| Crystal | Space group | System | Method | Remark | Result | experiment |
|---|---|---|---|---|---|---|
| cubic BaZrO3 | Pm-3m | +1.2% uniaxial strain along [111] | DFT-LDA | - | energy relative to the unstrained cell 1.395 meV/atom; uniaxial stress, positive in tension 2.692 GPa | - |
| WTaZrSi6 | P2 | +0.75% uniaxial deformation along [010] | DFT (PBE) | - | calculated band gap 0.00 eV | - |
| Cr3MnSi4 | R3 | - | DFT (PBEsol) | - | density of states within about 0.2 eV of the Fermi level 1.004 states/eV per atom; spin polarisation near the Fermi level 9.47 % | - |
| ordered In0.5Al0.5N | P3m1 | (10-10) in-plane biaxial strain of -1% | DFT-LDA | - | energy relative to the unstrained cell 2.532 meV/atom; mean in-plane stress, positive in tension -3.238 GPa | - |
| ilmenite-type zinc metatitanate | - | - | DFT (PBE) | - | volume 10.7 Å³ per atom | - |
| V3Ta3B8 | Cm | (001) in-plane biaxial strain of -1.2% | MACE-MPA-0 (machine-learned potential) | - | volume 9.4 Å³ per atom | - |
| MoSTe | R3m | +2% uniaxial strain along [1-100] | GW (G0W0@PBE) | - | calculated smallest direct gap 1.717 eV | - |
| sodium selenate | Fddd | - | DFT (PBEsol) | doubtful: it includes the strain energy of another functional's geometry | formation energy -1.39 eV per atom | formation enthalpy -1066 kJ/mol (powder) |